Simulation summary

BaCaCr2O6 (P4/mmm, tetragonal), (001) biaxial strain, ε = -3%
functional: PBE+U
remark: not the ground state; doubtful
magnetic moment: 0.41 μB/atom

Fe3Pt4Ni5 (Amm2, orthorhombic)
functional: EAM (force field)
bulk modulus: 190 GPa

AlCl3, two-dimensional (2D) nanosheet, biaxial in-plane strain ε = +1%
functional: PET-OMat-S (machine-learned potential)
energy relative to the unstrained cell: 1.288 meV/atom
mean in-plane stress, positive in tension: 0.514 N/m

alpha-CdSO4
functional: r²SCAN
remark: doubtful
hole mass (harmonic mean over directions): 5.715 m_e

ThAu2Al2 (P4/nmm), +1.5% biaxial strain in the (110) plane, other dimensions held
functional: GGA-PBEsol
remark: without LO-TO splitting
highest zone-center phonon: 327 cm-1

HfZrI4Cl4 (P2, monoclinic)
functional: DFT-LDA
remark: doubtful
electron effective mass: 2.22 m_e

TiTaCo3Al3 (Pmm2, orthorhombic), at 6 GPa
functional: r²SCAN
volume: 13.0 Å³/atom

CuInS2 (R3m, rhombohedral)
functional: GGA-PBE
formation energy: -0.42 eV/atom
lab value: CuInS2 (I-42d): formation enthalpy -221.7 kJ/mol, or -0.5744 eV/atom

cubic perovskite SrZrO3
functional: GGA-PBE
lowest optical phonon at the zone centre (negative if imaginary): -68.36 cm⁻¹

cubic perovskite NaTaO3, +3% strain along the [001] axis, no transverse cell relaxation
functional: SevenNet-0+D3(BJ) (machine-learned potential)
lowest optical phonon at the zone centre (negative if imaginary): -186.6 cm⁻¹

Sc2AlP3 (P-6m2, hexagonal), at 10 GPa
functional: DFT-LDA
density of states within about 0.2 eV of the Fermi level: 0.200 states/eV per atom

W2MoO9 (P4/mmm, tetragonal), at 6 GPa
functional: GGA-PBE
volume: 13.7 Å³/atom

AgIn2Sn (Cmmm, orthorhombic)
functional: DFT-LDA
calculated band gap: 0.00 eV

NaSn2AsBr2 (P-6m2, hexagonal)
functional: GGA-PBEsol
elastic constant C33: 75.37 GPa
elastic constant C44: 14.08 GPa
Poisson's ratio (Hill average): 0.318
longitudinal speed of sound in a polycrystal: 3.201 km/s
transverse speed of sound in a polycrystal: 1.652 km/s
elastic Debye temperature: 182.4 K

MoReS4, two-dimensional (2D) nanosheet, biaxial in-plane strain ε = +1.6%
functional: r²SCAN
work function: 4.45 eV

V6FeAu (Pm-3, cubic), [110]–[001] shear strain: +3.6%
functional: GGA-PBEsol
mean distance to the nearest neighbour: 2.338 Å
shortest distance from Fe to its first shell of neighbours: 2.569 Å
longest distance from Fe to its first shell of neighbours: 2.644 Å

K2ZrWO6 (P4/mmm, tetragonal)
functional: PET-MAD-S 1.6 (machine-learned potential)
shear modulus (Hill average): 101.7 GPa
Young's modulus (Hill average): 251.5 GPa
elastic constant C11: 391.2 GPa
elastic constant C12: 90.83 GPa
elastic constant C13: 54.30 GPa
elastic constant C33: 279.0 GPa

Cs2SnI6 double perovskite, (110) biaxial strain, ε = -1%
functional: r2SCAN+D3(BJ)-ATM
calculated band gap: 0.31 eV

KTi2TaO6 (P4mm, tetragonal)
functional: AM05
remark: not the ground state
magnetic moment: 0.14 μB/atom

Fe2Ru3Ni3 (Pmmm, orthorhombic), +1.2% [010] uniaxial strain
functional: GGA-PBE
magnetic moment: 0.78 μB/atom

Pt4Ni4Ge3V5 (Pm, monoclinic)
functional: MACE-MPA-0 (machine-learned potential)
volume: 13.6 Å³/atom

Mg2HgSeTe2 (I-4m2, tetragonal), (001) biaxial strain, ε = +2.4%
functional: HSE06@PBE
calculated smallest direct gap: 1.571 eV

Mo4Se3Te5 (Pm, monoclinic), (001) biaxial strain, ε = +1%
functional: PBE+D3(BJ)
lattice constant a: 6.283 Å
lattice constant b: 3.408 Å
lattice constant c: 12.98 Å
density: 7.566 g/cm³
mean distance to the nearest neighbour: 2.626 Å
shortest distance from Te to its first shell of neighbours: 2.692 Å

AlB3As4 (Pmm2, orthorhombic), at 1 GPa
functional: PBE+D3
remark: doubtful
density of states within about 0.2 eV of the Fermi level: 0.073 states/eV per atom